Simulation summary

Within PBE+U, CoMnFeO4 [C2/c] is found to have a mean atomic volume of 11.1 Å³/atom.
Within PBE, LiFe6Si4 [R-3m] is found to have a lattice constant a of 4.875 Å and a c-axis lattice parameter of 19.07 Å.
PdPt2Co3O6 [C2/m] was studied in PET-OMat-S (machine-learned potential), where its mean atomic volume equals 10.5 Å³/atom.
Within PBEsol, ordered In0.5Ga1.5O3 [R3] (uniaxial strain ε = -0.75% along [0001]) is found to have a computed minimum vertical band gap of 2.337 eV. In the lab, In0.5Ga1.5O3 (alloy, monoclinic beta-Ga2O3 type (dominant), C2/m) shows a band gap of 4.55 eV (film).